Calculated properties

compound & space group & system & functional & remark & result & measured \\
\hline
PbAs2O6 & P-31m & - & HSE06@PBE & - & computed smallest direct gap 3.833 eV & - \\
TiWO5 & Amm2, #38 & +0.8% [010] uniaxial strain & BLYP & - & volume 13.7 Å³ per atom & - \\
In3NAsSb & P3m1, #156 & - & PET-MAD-S 1.6 (machine-learned potential) & - & formation energy 0.03 eV per atom & - \\
MoMn2Al8 & C2/m, #12 & - & DFT-PBE & - & net magnetic moment 0.26 μB per atom & - \\
GeInGaS4 & I-4m2, #119 & - & DFT-r2SCAN & - & density of states within about 0.2 eV of the Fermi level 0.157 states/eV per atom & - \\
β-HfMo2O8 & C2/c, #15 & under biaxial strain of +2% in the (001) plane & DFT-PBEsol & - & lattice constant a 11.71 Å; lattice constant b 7.926 Å; lattice constant c 7.404 Å; density 5.774 g/cm³; mean distance to the nearest neighbour 1.831 Å; shortest distance from O to its first shell of neighbours 1.689 Å & HfMo2O8 (C2/c): a = 11.414, b = 7.91, c = 7.439 Å (powder X-ray diffraction, on the paper's own axes) \\
Cu2NiAs2O7 & C2/c, #15 & - & PBE+U & - & net magnetic moment 0.00 μB per atom & - \\
ordered GaSb0.5As1.5 & Imm2, #44 & - & DFT-PBE & - & formation energy -0.06 eV per atom & - \\
Co2NiAl & C2/m, #12 & - & PET-OMat-S (machine-learned potential) & without LO-TO splitting & highest zone-center phonon frequency 343 cm⁻¹ & - \\
TaNbSb2O10 & Pm & -2.4% biaxial strain in the (001) plane & TPSS & - & computed smallest direct gap 2.304 eV & - \\
FeNiB2 & Pmn21, #31 & +0.75% [100] uniaxial strain & CHGNet 0.3.0 (machine-learned potential) & - & energy relative to the unstrained cell 0.236 meV/atom; uniaxial stress, positive in tension 1.212 GPa & - \\
ordered Si0.5Sn0.5 & F-43m, #216 & - & revPBE+SOC & - & volume 28.6 Å³ per atom & - \\
AuI & P42/ncm, #138 & - & DFT (LDA) & - & volume 29.5 Å³ per atom & volume = 32.48 Å³/atom (diffraction) \\
MnFe2Al & I4/mmm, #139 & - & DFT (LDA) & doubtful: it includes the strain energy of another functional's geometry & formation energy -0.23 eV per atom & - \\
Zr8C3N5 & C2/m, #12 & C2/m-ordered, unlike-pair fraction 46% & PET-OMat-S (machine-learned potential) & - & energy relative to the Cm order -5.005 meV/atom & - \\
HfW2VO8 & P-4m2, #115 & - & PET-OMat-S (machine-learned potential) & doubtful: it relaxed to a cell whose proportions differ from the given one's by over 8% & volume 13.3 Å³ per atom & - \\
LiSr2Mn3O6 & Fmmm & - & PBE+U & - & largest spin moment on one atom 3.360 μB & - \\
Pd3Fe & C2/m, #12 & - & PW91 & - & net magnetic moment 0.99 μB per atom & Pd3Fe (Pm-3m): saturation moment per atom = 1.09 μB (experimental moment per formula unit) \\
Zn2AsI & P-6m2, #187 & - & PET-OMAD-S (machine-learned potential) & - & formation energy -0.14 eV per atom & - \\
B-alpha CsSnI3 & - & -1.6% [001] uniaxial strain & DFT-PBE & - & volume 50.1 Å³ per atom & unstrained CsSnI3 (Pnma): volume = 43.59 Å³/atom (300 K, diffraction) \\
ReBiO4 & Cmcm, #63 & -3% [001] uniaxial strain & DFT (LDA) & - & lattice constant a 3.854 Å; lattice constant b 15.11 Å; lattice constant c 5.303 Å; density 9.880 g/cm³; mean distance to the nearest neighbour 1.985 Å; shortest distance from Re to its first shell of neighbours 1.854 Å & ReBiO4 (Cmcm): a = 3.839, b = 14.914, c = 5.534 Å (diffraction, on the paper's own axes) \\
Pd & Fm-3m & - & DFT-PBEsol & doubtful & bulk modulus 206 GPa & bulk modulus = 180.8 GPa (298 K, isothermal) \\
TiGe2S2O4 & P1, #1 & at the lattice parameters of SnGe2S2O4 & PBE+U & - & computed band gap 2.16 eV & - \\
SrLuAl4Ge4 & P2/m, #10 & under biaxial strain of +2.4% in the (001) plane & DFT-PBE & - & lattice constant a 7.087 Å; lattice constant b 4.366 Å; lattice constant c 7.322 Å; density 4.845 g/cm³; mean distance to the nearest neighbour 2.668 Å; shortest distance from Al to its first shell of neighbours 2.547 Å & - \\